First-principles data

In the lab, BN (hexagonal (layered), P63/mmc) shows a smallest direct gap of 6.42 eV (film, 300 K, photocurrent excitation spectroscopy). GW (G0W0@PBE) gives w-BN (P6_3mc) (+1.6% isotropic strain within the (11-20) plane) a computed smallest direct gap of 10.03 eV.
DFT-PBE predicts that NiFe5 (R-3m) (+0.8% isotropic strain within the (11-20) plane) (remark: doubtful: the average over energy may be far from the value at the Fermi level itself, and can even change the other way) has a density of states within about 0.2 eV of the Fermi level of 0.942 states/eV per atom and a spin polarisation near the Fermi level of -52.36 %.
DFT-PBEsol predicts that PbSiC2 (P3m1) (lattice parameters set to SnSiC2 values) (remark: doubtful) has a static permittivity of 14.
PET-OMat-S (machine-learned potential) gives Ga3P2As (Imm2) a volume of 22 Å³ per atom.
DFT-PBE predicts that ordered TiSi0.625Ge0.375 (C2/m) (-3% isotropic strain within the (100) plane) (remark: doubtful: the average over energy may be far from the value at the Fermi level itself, and can even change the other way) has a density of states within about 0.4 eV of the Fermi level of 0.550 states/eV per atom.
revPBE predicts that AlGa6InN8 (P-42m) (+2.4% isotropic strain within the (001) plane) has a computed band gap of 1.4 eV.
SevenNet-0 (machine-learned potential) predicts that Mg4CdZnO6 (P-3m1) (-1% uniaxial strain along [11-20]) has a volume of 10 Å³ per atom.
In the lab, CdGeP2 (I-42d) shows a volume of 22.15 Å³/atom (diffraction). PET-OMat-S (machine-learned potential) gives CdGeP2 (R3m) a volume of 24 Å³ per atom.
DFT (LDA) gives Zn9Co2Ca (P6/mmm) (remark: doubtful: the average over energy may be far from the value at the Fermi level itself, and can even change the other way) a density of states within about 0.4 eV of the Fermi level of 0.533 states/eV per atom.
DFT-PBE gives Ti2Si3C5 (P3m1) (at 8 GPa) a hole mass (harmonic mean over directions) of 1.627 m_e.
CHGNet 0.3.0 (machine-learned potential) predicts that ZrSi2O6 (C2) has a volume of 17 Å³ per atom.
DFT (LDA) gives Ag4Na4Se2TeS (I4mm) (under uniaxial strain of +1.6% in the [100] direction, other dimensions fixed) an energy relative to the unstrained cell of 0.780 meV/atom and a uniaxial stress, positive in tension of 0.934 GPa.
LDA (VWN) predicts that a sheet of MoS2 has a computed band gap of 1.7 eV.
DFT-PBE gives ordered Zr0.5Ti0.5Si2 (Amm2) (+0.5% uniaxial deformation along [010]) a volume of 16 Å³ per atom.
GFN1-xTB (tight binding) gives Si5C3 (R3m) (at 3 GPa) (remark: doubtful: it relaxed to a cell whose proportions differ from the given one's by over 8%) a computed band gap of 0.0 eV.
In the lab, InPS4 (I-4) shows a volume of 23.87 Å³/atom (diffraction). DFT-PBEsol predicts that InPS4 (I-4) has a volume of 24 Å³ per atom.
MACE-MPA-0+D3(BJ) (machine-learned potential) predicts that BaAl2HfO6 (I-42m) has a volume of 11 Å³ per atom.
DFT-PBE gives BeB12C2 (R-3m) (remark: doubtful: it includes the strain energy of another functional's geometry) an energy of formation of -0.1 eV per atom.
revTPSS gives Ir3Pt (Imm2) a density of states within about 0.2 eV of the Fermi level of 1.406 states/eV per atom and a mean Fermi velocity of 3.506 10⁵ m/s.
When unstrained CsH2PO4 (P21/m) is measured, the refractive index is 1.524 (at 589 nm, greatest principal value, optical microscopy). DFT-r2SCAN gives monoclinic CsH2PO4 (P2_1/m) (-4.5% uniaxial deformation along [001]) a mean electronic relative permittivity of 2.360 and a long-wavelength refractive index (mean over directions) of 1.536.
DFT-HSE06 gives YLuO3 (P3m1) (-1% isotropic strain within the (0001) plane) a computed smallest direct gap of 6.135 eV.
DFT-PBEsol gives rock salt HfC (Fm-3m) (-3% isotropic strain within the (001) plane) a lowest optical phonon at the zone centre (negative if imaginary) of 394.3 cm⁻¹.
DFT-PBE gives WZrSi4 (C2/m) a density of states within about 0.2 eV of the Fermi level of 0.311 states/eV per atom.
PBE+U gives Tl3VF8 (Cmcm) a largest spin moment on one atom of 0.000 μB.